compound, symmetry, system, method, remark, result, experimental value
LuS4Ta, C2/c, -, GGA-PBEsol, without LO-TO splitting, highest zone-center phonon 434 cm⁻¹, -
hexagonal zinc sulfide, -, -, GGA-PBEsol, -, volume 19.2 Å³ per atom, volume = 19.81 Å³/atom (diffraction)
MgCd4Te5, I-4m2, -, GGA-PBEsol, -, formation energy -0.47 eV per atom, -
magnesium orthovanadate, Cmce, +1.2% [001] uniaxial strain, GGA-PBEsol, -, "energy relative to the unstrained cell 0.788 meV/atom; uniaxial stress, positive in tension 1.889 GPa", -
Nb2Si6W, C222, -, r²SCAN, -, lowest optical phonon at the zone centre (negative if imaginary) 151.7 cm⁻¹, -
BaBiLuO6Sr, F-43m, -, GGA-PBEsol, -, theoretical band gap 1.90 eV, -
Au2B, Pnnm, -, HSE, -, density of states within about 0.2 eV of the Fermi level 0.244 states/eV per atom, -
Cd3Mg2O6Zn, P1, -, r²SCAN, doubtful, mean electronic relative permittivity 4.316; long-wavelength refractive index (mean over directions) 2.078, -
BGa3P4, Pmm2, -, LDA, -, volume 17.3 Å³ per atom, -
BrHIY, P63mc, -2% [0001] uniaxial strain, rVV10, without LO-TO splitting, highest zone-center phonon 972 cm⁻¹, -
Pb6SSe3Te2, C2/m, -, r²SCAN, -, mean distance from the Pb site to its 6 nearest neighbours 3.136 Å, -
CdCu2S2SiTe2, Fmm2, -, MACE-MPA-0+D3(BJ) (machine-learned potential), -, transverse speed of sound in a polycrystal 1.830 km/s; elastic Debye temperature 216.0 K, -
HfS4Se2Sn2, Cm, "biaxial ε_∥ = +1.2%, (001) plane", PBEsol0, -, theoretical smallest direct gap 2.117 eV, -
MgNa2Se4Zr, P2/m, "biaxial ε_∥ = -0.5%, (010) plane", GGA-PBEsol, without LO-TO splitting, highest zone-center phonon 272 cm⁻¹, -
HfNb7Ta, Cm, -, PET-OMat-S (machine-learned potential), -, shear modulus (Hill average) 19.32 GPa; Young's modulus (Hill average) 55.66 GPa; highest zone-centre vibration of the computed cell 181.8 cm⁻¹; energy of mixing from Ta2Nb7 and Hf2Nb7 in the C2/m structure 4.764 meV/atom; Poisson's ratio (Hill average) 0.441; longitudinal speed of sound in a polycrystal 4.267 km/s, -
ordered BaGa0.5Al0.5, R3m, -, HISS, -, density of states within about 0.2 eV of the Fermi level 0.352 states/eV per atom; mean Fermi velocity 3.525 10⁵ m/s, -
AuGaSTe, Cc, -, HSE, -, formation energy -0.40 eV per atom, -
B2 CuPd, -, P = 12 GPa, MS-B86bl, -, density of states within about 0.2 eV of the Fermi level 0.969 states/eV per atom; mean Fermi velocity 3.263 10⁵ m/s, -
Mg3SnS4, P4/mmm, -, r²SCAN, -, formation energy -1.28 eV per atom, -
CoF6Mn, R-3, -, r²SCAN, not the ground state, density 4.000 g/cm³; mean distance to the nearest neighbour 1.842 Å; lattice constant a 4.990 Å; lattice constant c 13.16 Å; mean distance from the Co site to its 6 nearest neighbours 1.995 Å, -
La4S2SeSi, P2/m, -, HSE, -, theoretical band gap 0.00 eV, -
Al4HgIn3Zn4, I4mm, -, r2SCAN+D3(BJ), -, energy of mixing from ZnInAl and ZnHgAl in the P4/nmm structure 0.963 meV/atom, -
scheelite lutetium orthovanadate, -, shear strain of +3% between the [100] and [001] directions, DD-RSH-CAM+SOC, -, theoretical smallest direct gap 5.521 eV, unstrained LuVO4 (I41/amd): band gap = 3.8 eV (single crystal)
ordered LaAl0.25Ga0.75, Cm, "biaxial ε_∥ = +1%, (001) plane", CHGNet 0.3.0 (machine-learned potential), doubtful: it relaxed to a cell whose proportions differ from the given one's by over 8%, lowest optical phonon at the zone centre (negative if imaginary) 30.69 cm⁻¹, -
Ba2LaPt3Sn3, R32, -, PET-MAD-S 1.6 (machine-learned potential), -, formation energy -0.92 eV per atom, -
MgY2N, P63/mmc, -, PET-OMat-S (machine-learned potential), -, formation energy -0.86 eV per atom, -
Rb2TeO3, P321, +0.75% biaxial strain in the (0001) plane, HISS, -, volume 23.2 Å³ per atom, unstrained Rb2TeO3 (C2/m): volume = 22.73 Å³/atom (diffraction)
CdHg3ZnSe5, Imm2, at 2 GPa, r2SCAN+SOC, doubtful: the gap is so narrow that the bands may be crossed or inverted, theoretical band gap 0.02 eV, -
CuHf2Ru, Fm-3m, +1.6% [110] uniaxial strain, MS-PBEl, -, density of states within about 0.2 eV of the Fermi level 0.686 states/eV per atom; mean Fermi velocity 3.731 10⁵ m/s, -
ordered YHf0.75Zr0.25P, C2/m, -, GGA-PBEsol, -, elastic Debye temperature 350.3 K, -
ZrTiGe2, P2/m, -, PET-OMat-S (machine-learned potential), -, formation energy -0.54 eV per atom, -
CdAlAsTe, R3m, -, GGA-PBEsol, -, theoretical smallest direct gap 0.364 eV, -